At the PBEsol+D3 level, Ga2Al2P3As (space group Amm2, no. 38) (under uniaxial strain of -1.2% in the [010] direction) shows an energy relative to the unstrained structure of 1.191 meV atom⁻¹ and a uniaxial normal stress (compression negative) of -1.502 GPa. At the GGA-PBEsol level, GeSi7C8 (space group Pm) shows a longitudinal acoustic velocity (polycrystalline average) of 11.28 km s⁻¹, a polycrystalline shear wave velocity of 7.082 km s⁻¹ and a θD from the mean sound velocity of 1060 K. According to r2SCAN+rVV10, PtMoSe4 (space group P2/m, no. 10) has a formation energy per atom of -0.33 eV atom⁻¹. According to optB86b-vdW, PdCo (space group R-3m, no. 166) (remark: not the ground state) has a net magnetic moment μ of 0.00 Bohr magnetons per atom. Measurements on PdCo (alloy, Fm-3m) find a saturation moment per atom of 1.165 μB (magnetic induction). According to GGA-PBEsol, HfSnO4 (space group I41/a, no. 88) has a V/N of 11.2 Å^3/atom. According to rev-vdW-DF2, a free-standing 2D crystal of SnGeSeTe (uniaxial strain of +0.8% parallel to the shortest primitive vector) has an in-plane strain perpendicular to the loading direction of -0.672 %. According to optB88-vdW, BeLa2P2Te (space group P-6m2, no. 187) has a V/N of 32.1 Å^3/atom. According to SevenNet-l3i5 (machine-learned potential), In4NSb3 (space group P-4m2) (remark: without LO-TO splitting) has a highest-frequency Γ mode without LO–TO splitting of 313 cm-1. At the PET-OMat-S+D3(BJ) (machine-learned potential) level, K4PbCSe (space group R3m, no. 160) shows a formation energy per atom of 0.03 eV atom⁻¹. At the GW (G₀W₀@PBE) level, Ga4SeS3 (space group P3m1, no. 156) shows a computed smallest direct gap of 2.443 eV. At the GGA-PBEsol level, HfNb2TiO8 (space group Pm, no. 6) (pressure: 2 GPa) shows a V/N of 11.4 Å^3/atom. According to MACE-MPA-0 (machine-learned potential), Au7Cu (space group C2/m, no. 12) (+3% (100) biaxial strain, out-of-plane dimension fixed) has an energy relative to the unstrained structure of 24.11 meV atom⁻¹ and an average in-plane stress (σxx + σyy)/2 (tensile > 0) of 6.672 GPa. At the DFT-LDA level, Ti4Si3Ge (space group Cmmm, no. 65) shows a V/N of 14.2 Å^3/atom. According to r²SCAN, Al3PAsSb (space group Cm, no. 8) (remark: doubtful: it includes the strain energy of another functional's geometry) has a formation energy per atom of -0.50 eV atom⁻¹. According to LAK, α-Al2O3 (-3.6% biaxial strain parallel to (0001)) has a mh* (harmonic average over directions) of 1.191 m0. According to GGA-PBE, zinc-blende SiGe (space group F-43m, no. 216) has a V/N of 22.1 Å^3/atom. According to PET-OMat-S (machine-learned potential), stishovite (SiO2) has a single-crystal elastic constant C44 of 228.8 GPa, an isotropic Poisson ratio (VRH) of 0.201, a longitudinal acoustic velocity (polycrystalline average) of 11.32 km s⁻¹, a polycrystalline shear wave velocity of 6.925 km s⁻¹ and a θD from the mean sound velocity of 1136 K. Experiment gives it a C44 of 252 GPa (stishovite (rutile structure), 298 K), a Poisson's ratio of 0.217 (stishovite, 298 K, isotropic aggregate average from single-crystal elastic constants), a longitudinal speed of sound of 11.7 km/s (stishovite, 298 K, isotropic average from elastic moduli), a transverse speed of sound of 7.174 km/s (polycrystal, ultrasonic) and a Debye temperature of 1217 K (stishovite, from elastic constants, from room-temperature mean sound velocity). At the GGA-PBEsol level, Ni2GeO4 (space group Fd-3m) (spins alternating (001) planes) (remark: doubtful) shows a computed smallest direct gap of 0.729 eV. At the PBE+D3 level, gamma-Zn3P2O8 shows a computed smallest direct gap of 3.879 eV. According to GGA-PBEsol, ZnN2O6 (space group Pa-3, no. 205) (-4.5% (110) biaxial strain, out-of-plane dimension fixed) has a computed energy gap of 3.21 eV. According to MACE-MPA-0 (machine-learned potential), ZnB4Pb (space group Pmmm, no. 47) (remark: doubtful: it relaxed to a cell whose proportions differ from the given one's by over 8%) has a V/N of 11.8 Å^3/atom. At the HSE06@PBE level, Al4GaP4Sb (space group Cm) (-4.5% biaxial strain in the (001) plane, other dimensions held) shows a computed smallest direct gap of 1.016 eV. According to GGA-PBEsol, InGa2ScN4 (space group P3m1, no. 156) (under uniaxial strain of -0.5% in the [0001] direction) has a lowest zone-center optical phonon frequency (negative if imaginary) of 76.41 cm-1. At the GGA-PBE level, CdZrO3 (space group R3c) (+3% uniaxial strain along [1-100]) shows a mh* (harmonic average over directions) of 2.460 m0.